First-principles data

Compound	Space group	System	Method	Remark	Result	expt.
trigonal Si3Sn	P3m1, No. 156	ε_biax = -2% in the (0001) plane	LAK	-	V/N 23.3 Å3/atom	-
B2 RuSc	-	-	GGA-PBEsol	doubtful: the k-mesh, or the interpolation on it, may be too coarse	λep 0.424; mean free path of electrons at 300 K 9.405 nm	-
rhombohedral cadmium(II) chloride	R-3m, No. 166	uniaxial strain ∥ [11-20]: +2.4%	PBE+D4	without LO-TO splitting	highest phonon wavenumber at q = 0 (without LO–TO splitting) 219 cm^-1	-
TiWC	I-4m2	-	r²SCAN	-	wavenumber of the lowest-lying optical phonon at the Brillouin zone centre (negative if imaginary) 115.7 cm^-1	-
cubic Cd3Pb	Pm-3m, No. 221	-	r²SCAN	-	V/N 24.6 Å3/atom	-
Na3As-type sodium antimonide	-	-	PBE+D3(BJ)	-	V/N 27.8 Å3/atom	volume = 29.48 Å³/atom (diffraction)
A15 IrNb3	-	-	GGA-PBEsol	-	Poisson's ratio (Hill) 0.304; longitudinal acoustic velocity (polycrystalline average) 5.739 km/s; S-wave velocity of the polycrystalline material 3.048 km/s; θD^el 397.1 K	Debye temperature = 409 K (A15)
rock-salt YBi	Fm-3m	-	PET-OMAD-S (machine-learned potential)	-	Poisson's ratio (Hill) 0.262; longitudinal acoustic velocity (polycrystalline average) 3.542 km/s; S-wave velocity of the polycrystalline material 2.012 km/s; θD^el 213.6 K	-
hexagonal beryllium	P63/mmc, No. 194	-	LDA	-	electronic density of states near the Fermi level (within about 0.2 eV) 0.068 states/eV per atom	-
fcc calcium	Fm-3m, No. 225	ε_biax = -1.5% in the (001) plane	GGA-PBEsol	-	electron-phonon resistivity at 300 K 10.2 μΩ-cm	unstrained Ca (Fm-3m): resistivity = 3.42 μΩ cm (298 K)
fluorite-type lanthanum dihydride	Fm-3m, No. 225	ε_biax = +2% in the (001) plane	r²SCAN	-	wavenumber of the lowest-lying optical phonon at the Brillouin zone centre (negative if imaginary) 783.7 cm^-1; phonon-limited basal-plane resistivity at 300 K 23.99 μΩ-cm; phonon-limited resistivity along the c axis at 300 K 21.35 μΩ-cm; λep 0.268; mean free path of electrons at 300 K 7.727 nm	unstrained LaH2 (Fm-3m): resistivity = 30 μΩ cm (295 K)
tetragonal CdKSb	P4/nmm, No. 129	-	GGA-PBEsol	-	elastic constant C44 9.82 GPa; Poisson's ratio (Hill) 0.278; longitudinal acoustic velocity (polycrystalline average) 2.943 km/s; S-wave velocity of the polycrystalline material 1.632 km/s; θD^el 172.1 K	longitudinal speed of sound = 2.688 km/s (tetragonal, ceramic, 300 K, ultrasonic echometer), transverse speed of sound = 1.565 km/s (tetragonal, ceramic, 300 K, ultrasonic echometer)